Simulation summary

formula; space group; system; theory; remark; result; observed
Ba3Zr2TiO9; P-3m1; -; DFT-HSE06; -; "theoretical largest eigenvalue gap in the neighborhood of the Fermi level 4.110 eV; theoretical electronic gap between occupied and empty levels 4.110 eV"; -
elpasolite K2LiAlH6; -; Na_K, 1 in every 8 substituted; vdW-DF3-opt2; -; "theoretical largest eigenvalue gap in the neighborhood of the Fermi level 2.572 eV; theoretical electronic gap between occupied and empty levels 2.572 eV"; -
CuHgF5; C2/m, No. 12; -; DFT-HSE06; doubtful; theoretical largest eigenvalue gap in the neighborhood of the Fermi level 2.362 eV; -
akimotoite (MgSiO3); -; Mo_Mg, 1 in every 8 substituted; B1WC; -; "theoretical largest eigenvalue gap in the neighborhood of the Fermi level 3.695 eV; total magnetic moment per cell 2 μB; highest spin moment of any atom 1.649 μB"; undoped MgSiO3 (enstatite, Pbca): band gap 8.8 eV (300 K, normal-incidence specular reflectance)
Bi2Sb2S3Te3; -; sheet; DFT-HSE06; -; "theoretical largest eigenvalue gap in the neighborhood of the Fermi level 0.526 eV; theoretical electronic gap between occupied and empty levels 0.526 eV"; -
pyrochlore Gd2Sn2O7; -; -; DFT-HSE06; -; "theoretical largest eigenvalue gap in the neighborhood of the Fermi level 4.462 eV; theoretical electronic gap between occupied and empty levels 4.462 eV; highest spin moment of any atom 6.929 μB"; band gap 4.9 eV (experimental value quoted from Pei et al.), ordered moment 6 μB (pyrochlore, for Gd, 0.1 K, powder neutron diffraction)
LiOH; P4/nmm, No. 129; V_H×, periodic cell with 24 atoms; HSE06+D3; -; "theoretical largest eigenvalue gap in the neighborhood of the Fermi level 3.159 eV; theoretical electronic gap between occupied and empty levels 3.159 eV; total magnetic moment per cell 1 μB; highest spin moment of any atom 0.730 μB"; -
MgPb3S2Se2; Pmm2, No. 25; V_Pb× (site 1 of 3), periodic cell with 32 atoms; DFT-PBEsol; -; "theoretical largest eigenvalue gap in the neighborhood of the Fermi level 0.258 eV; theoretical electronic gap between occupied and empty levels 0.000 eV"; -